Calculated properties

crystal & space group & case & functional & remark & result & experiment \\
\hline
FePt2Ga & P4/mmm, tetragonal & - & LDA & - & density of states within about 0.2 eV of the Fermi energy 0.940 states/eV per atom; average vF 1.854 10⁵ m/s; spin polarization around the Fermi energy -86.70 %; Hill shear modulus 80.20 GPa; modulus of elasticity (Hill average) 216.2 GPa; elastic modulus C11 314.7 GPa & - \\
MgPd2Ag & Fm-3m, cubic & - & OFR2 & - & density of states within about 0.2 eV of the Fermi energy 0.189 states/eV per atom; average vF 9.772 10⁵ m/s & - \\
Ti3V3MoFe & R-3 & - & HSE06 & - & mean atomic volume 14.3 Å³/atom & - \\
Rb2AgLaCl6 & Fm-3m, cubic & +0.75% biaxial strain in the (110) plane & r2SCAN & - & mean atomic volume 32.5 Å³/atom & - \\
ordered Si0.5Ge0.5SbSe3 & R3, rhombohedral & - & MACE-MPA-0+D3(BJ) (machine-learned potential) & - & mean atomic volume 26.3 Å³/atom & - \\
Ni5Co2Sn & I4/mmm & at 10 GPa & HSE03 & doubtful & mean atomic volume 11.4 Å³/atom & - \\
ScNiGa5 & P4/mmm, tetragonal & - & r2SCAN & - & density of states within about 0.2 eV of the Fermi energy 0.334 states/eV per atom; Hill shear modulus 49.34 GPa; modulus of elasticity (Hill average) 126.6 GPa; elastic modulus C11 191.9 GPa; elastic modulus C12 28.09 GPa; elastic modulus C13 65.02 GPa & - \\
PbVF6 & R-3, rhombohedral & - & PBEsol & doubtful & largest single-site spin moment (m_max) 0.774 Bohr magnetons & - \\
CaPbY4O8 & F-43m, cubic & - & MS2 & - & directional harmonic mean hole mass ⟨1/mh*⟩⁻¹ 2.064 m_e & - \\
InGaNSb & P3m1 & - & PBEsol & - & enthalpy of formation 0.03 eV atom⁻¹ & - \\
Ag2MnSeO6 & R3 & - & LAK & - & conduction-band effective mass 0.50 m_e & - \\
Ti6MoFe & I4/mmm, tetragonal & - & TPSS & - & density of states within about 0.2 eV of the Fermi energy 1.337 states/eV per atom & - \\
KBa2O6I & R-3, rhombohedral & +1.6% uniaxial strain along [11-20], other dimensions held & HSE12s & - & calculated band-gap energy 5.11 eV & - \\
Co2Cu2Ni3 & R3m & - & PBEsol & - & volumetric mass density 9.394 g cm⁻³; average nearest-neighbour interatomic distance 2.447 Å; a-axis lattice constant 2.461 Å; unit-cell parameter c 42.57 Å; Cu-site bond length averaged over the 12 nearest neighbours 2.489 Å & - \\
ZrFe2Sn & Fm-3m, cubic & - & HSE06 & - & calculated band-gap energy 1.71 eV & - \\
Y3PdNiCuSi3 & P-6, hexagonal & -1.2% biaxial strain in the (0001) plane & HISS & - & mean atomic volume 17.4 Å³/atom & - \\
FeRh4AuGa2 & P4/mmm, tetragonal & +1.5% biaxial strain in the (001) plane & LDA & - & energy difference ΔE with respect to the unstrained lattice 1.874 meV atom⁻¹; average in-plane stress (σxx + σyy)/2 (tensile > 0) 1.260 GPa & - \\
MgC2 & P4_2/mnm, tetragonal & +0.8% biaxial strain in the (001) plane & MS2 & - & calculated minimum vertical band gap 3.104 eV & - \\
K2CdCl4 & C2/m, monoclinic & - & MS1 & - & enthalpy of formation -1.68 eV atom⁻¹ & - \\
GeSiC & Ima2 & at 9 GPa & r2SCAN+rVV10 & - & density of states within about 0.2 eV of the Fermi energy 0.330 states/eV per atom & - \\
Pt16ZrBi & C2/m & - & GFN1-xTB (tight binding) & without LO-TO splitting & highest optical phonon frequency at Γ 159 cm^-1 & - \\
TiNi7 & P-6m2 & on the lattice of VNi7 & r2SCAN & doubtful & Debye characteristic temperature from elastic data 459.1 K & - \\
La2Ru3CoPb4 & P-4m2, tetragonal & - & HSE06 & - & elastic modulus C33 150.8 GPa; elastic modulus C44 25.53 GPa; VRH Poisson's ratio 0.352; aggregate compressional wave velocity VP 3.596 km s⁻¹; shear sound speed (polycrystalline) 1.717 km s⁻¹; Debye characteristic temperature from elastic data 202.0 K & - \\
α-Bi2Te3 & - & - & r2SCAN & - & calculated band-gap energy 0.65 eV & band gap = 0.21 eV \\